Simulation summary

Compound, Space group, System, Method, Remark, Result, lab value
Ga₂At₃, #141, +1.5% biaxial strain parallel to (110), LDA, doubtful, density of states within about 0.2 eV of the Fermi level 0.147 states/eV per atom, -
SrLa₂PbO₆, #148, -, r²SCAN, -, density 6.667 g/cm³; mean distance to the nearest neighbour 2.250 Å; lattice constant a 6.210 Å; lattice constant c 14.96 Å; mean distance from the Pb site to its 6 nearest neighbours 2.186 Å, -
SnHg₅Se₅Te, #156, -, HSE06, doubtful: it includes the strain energy of another functional's geometry, formation energy -0.16 eV per atom, -
Fe₅Ru, #12, -, MACE-MPA-0 (machine-learned potential), without LO-TO splitting, highest zone-center phonon 247 cm⁻¹, -
TaNb₂Co₂Mo, #65, -, MACE-MPA-0 (machine-learned potential), -, volume 15.2 Å³ per atom, -
AgGaSe₂O₈, #12, "(001) in-plane biaxial strain of -3%, no out-of-plane cell relaxation", r²SCAN+D3(BJ)-ATM, -, lowest optical phonon at the zone centre (negative if imaginary) 54.96 cm⁻¹; mean electronic relative permittivity 3.397; long-wavelength refractive index (mean over directions) 1.843, -
MoCo₃, #221, -, OFR2, -, density of states within about 0.2 eV of the Fermi level 0.605 states/eV per atom; mean Fermi velocity 2.727 10⁵ m/s; spin polarisation near the Fermi level -10.80 %; largest spin moment on one atom 0.369 μB, -
Hg₅SSeTe₃, #160, -, GGA-PBEsol, -, shear modulus (Hill average) 13.42 GPa; Young's modulus (Hill average) 36.64 GPa; elastic constant C11 67.53 GPa; elastic constant C12 35.63 GPa; elastic constant C13 31.80 GPa; elastic constant C33 75.74 GPa, -
nickel monogermanide (NiGe), #59, -, GGA-PBEsol, -, volume 12.8 Å³ per atom, NiGe (Pnma): volume = 13.40 Å³/atom (diffraction)
CsSrTlCl₆, #149, -, r²SCAN+SOC, -, formation energy -1.85 eV per atom, -
BaSr3Mg2Sb4, Cm, -, r²SCAN, -, volume 35.6 Å³ per atom, -
Mg₂La₃In, #123, -, GGA-PBEsol, without LO-TO splitting, highest zone-center phonon 198 cm⁻¹, -
Ag₂Ga₂Se₃Te, #5, -, r²SCAN, -, volume 26.3 Å³ per atom, -
ZrRuFeSn, #216, +0.8% strain applied along the [110] axis, GGA-PBEsol, -, "density of states within about 0.2 eV of the Fermi level 0.176 states/eV per atom; mean Fermi velocity 2.028 10⁵ m/s; energy relative to the unstrained cell 0.818 meV/atom; uniaxial stress, positive in tension 2.085 GPa", -
Sb₂OSeS, #1, -, MS1, "doubtful: the cells may differ in a second way, such as a distortion that only some of them made, so their differences needn't come from the stated change", volume 25.2 Å³ per atom, -
Ti₃NbC₂N₂, #65, -, MACE-MPA-0 (machine-learned potential), -, bulk modulus 301 GPa, -
RhPt₃, #221, -, TM, doubtful, mean Fermi velocity 3.120 10⁵ m/s, -
CdMgZnSSe₂, #9, -, HSE06, -, theoretical smallest direct gap 2.682 eV, -
ScHfCu₄, #123, with the lattice vectors of ScHfAu₄, AM05, -, density of states within about 0.2 eV of the Fermi level 0.460 states/eV per atom, -
LaLuCo2Si2, Imma, +1.2% uniaxial strain along [100], TM, -, density of states within about 0.4 eV of the Fermi level 0.584 states/eV per atom, -
BaAg₂GeS₄, #23, -, r²SCAN, -, theoretical smallest direct gap 1.159 eV, -
Ni₂Cu₂Al, #139, -, LDA, -, density of states within about 0.2 eV of the Fermi level 0.428 states/eV per atom, -
Li₃SO₄F, #215, -, GGA-PBEsol, -, formation energy -2.12 eV per atom, -
SnPt₂S₄Se₂, #156, "under uniaxial strain of +3% in the [11̄00] direction, other dimensions fixed", rVV10, -, "energy relative to the unstrained cell 8.826 meV/atom; uniaxial stress, positive in tension 4.282 GPa", -